{"compound": "triclinic AlIn2Se3", "space_group": "P1", "method": "sX-LDA", "calculated smallest direct gap [eV]": 1.451}
{"compound": "triclinic C10H6S2", "space_group": "P-1", "system": "at a pressure of 0.5 GPa", "method": "evGW0@r2SCAN", "calculated smallest direct gap [eV]": 4.623}
{"compound": "C4H5N3O2", "space_group": "P1", "system": "at 2 GPa", "method": "HSE06+D3", "calculated smallest direct gap [eV]": 3.072, "hole eff. mass (directional harmonic avg.) [m_0]": 1.266}
{"compound": "RbTaCl6", "space_group": "C2/m", "method": "BLYP+U", "calculated smallest direct gap [eV]": 2.711}
{"compound": "wolframite-type ScTaO4", "space_group": "P2/c", "method": "evGW0@r2SCAN", "calculated smallest direct gap [eV]": 6.423}
{"compound": "tetragonal Cs2GeCl3Br", "space_group": "I4mm", "method": "evGW0@r2SCAN", "calculated smallest direct gap [eV]": 3.017}
{"compound": "orthorhombic NaCuZrO3", "space_group": "Cmcm", "method": "HSE06", "calculated smallest direct gap [eV]": 4.107}
{"compound": "KNaZnCdSbP", "space_group": "P3m1", "method": "GW (G0W0@HSE06)", "calculated smallest direct gap [eV]": 1.138, "median of the energy distribution of optical transitions [eV]": 4.047}
{"compound": "orthorhombic Sr2ZnSb2", "space_group": "Cmc21", "method": "v2-sregTM", "calculated smallest direct gap [eV]": 0.733}
{"compound": "trigonal In2Al6P5As3", "space_group": "P3m1", "method": "HSE06", "calculated smallest direct gap [eV]": 1.765}
{"compound": "tetragonal Cs2BaSrTe2F2", "space_group": "P4mm", "system": "at a pressure of 6 GPa", "method": "SCAN0", "calculated smallest direct gap [eV]": 2.590}
{"compound": "tetragonal Zn4Se2STe", "space_group": "I-42m", "method": "r2SCAN", "calculated smallest direct gap [eV]": 1.884}
{"compound": "triclinic C16H4F6P2Se2", "space_group": "P-1", "system": "at a pressure of 1.5 GPa", "method": "rVV10", "calculated smallest direct gap [eV]": 1.325}
{"compound": "monoclinic C2H4O2SSe", "space_group": "Pc", "system": "-2% [010] uniaxial strain", "method": "DD-PBE0", "calculated smallest direct gap [eV]": 6.263}
{"compound": "cubic Cs2KAsF6", "space_group": "Fm-3m", "method": "HSE06", "calculated smallest direct gap [eV]": 6.007}
{"compound": "CaC2", "space_group": "I4/mmm", "system": "at 2 GPa", "method": "HSE06", "calculated smallest direct gap [eV]": 3.546}
{"compound": "monoclinic Cu2PbGeS2Se2", "space_group": "C2", "system": "keeping the Cu2CdGeS2Se2 lattice", "method": "HSE12", "calculated smallest direct gap [eV]": 2.280}
{"compound": "monoclinic Ag3P11", "space_group": "Cm", "system": "under biaxial strain of -3% in the (001) plane", "method": "HSE06", "calculated smallest direct gap [eV]": 1.847}
{"compound": "Hg3WN4", "space_group": "I-42m", "system": "+2% uniaxial strain along [001], other dimensions held", "method": "HSE06", "calculated smallest direct gap [eV]": 1.491}
{"compound": "trigonal Cd2ZnS2Te", "space_group": "P3m1", "system": "+1.5% uniaxial deformation along [1-100], cell otherwise fixed", "method": "HSE12s", "calculated smallest direct gap [eV]": 0.561}
{"compound": "Fr4Mg2Se3S", "space_group": "Cm", "method": "MS2", "calculated smallest direct gap [eV]": 2.675}
{"compound": "hexagonal RbSrSb", "space_group": "P63/mmc", "system": "keeping the KSrSb lattice", "method": "HSE06", "calculated smallest direct gap [eV]": 1.308}
{"compound": "orthorhombic Zn10SeSTe8", "space_group": "C222", "method": "HSE06", "calculated smallest direct gap [eV]": 2.171}
{"compound": "orthorhombic Ca2SnO4", "space_group": "Pnma", "method": "HSE06", "calculated smallest direct gap [eV]": 4.090, "experiment": "Ca2SnO4 (Pbam): band gap = 5.05 eV"}
{"compound": "27H-SiC", "space_group": "P3m1", "method": "HSE06", "calculated smallest direct gap [eV]": 4.077, "experiment": "SiC (3C, F-43m): smallest direct gap = 6.0 eV (298 K)"}
{"compound": "orthorhombic AlAsO4", "space_group": "C2221", "method": "HLE16", "calculated smallest direct gap [eV]": 4.905}
{"compound": "α-AgSbS2", "space_group": "C2/c", "system": "under biaxial strain of -2.4% in the (100) plane", "method": "r2SCAN+rVV10", "calculated smallest direct gap [eV]": 1.746, "experiment": "unstrained AgSbS2 (miargyrite, C2/c): band gap = 1.7 eV"}
{"compound": "cubic Cs3ScF6", "space_group": "Fm-3m", "system": "keeping the Rb3ScF6 lattice", "method": "DD-PBE0", "calculated smallest direct gap [eV]": 11.18, "median of the energy distribution of optical transitions [eV]": 17.52}
{"compound": "rhombohedral GaS", "space_group": "R-3m", "method": "HSE06+D3", "calculated smallest direct gap [eV]": 2.679, "hole eff. mass (directional harmonic avg.) [m_0]": 0.523, "experiment": "GaS (3-layer polytype, R-3m): band gap = 2.55 eV (film, room-temperature photoluminescence)"}
{"compound": "orthorhombic Ge2SSe", "space_group": "Pmn21", "method": "r2SCAN+rVV10", "calculated smallest direct gap [eV]": 1.248, "experiment": "Ge2SSe (alloy, Pnma): smallest direct gap = 1.38 eV (polarised absorption and photoreflectance)"}
{"compound": "K2NiF4-type Rb2ZnF4", "space_group": "I4/mmm", "method": "r2SCAN", "calculated smallest direct gap [eV]": 6.372}
{"compound": "orthorhombic IF5", "space_group": "Cmc21", "system": "at a pressure of 1 GPa", "method": "evGW0@PBEsol", "calculated smallest direct gap [eV]": 9.014}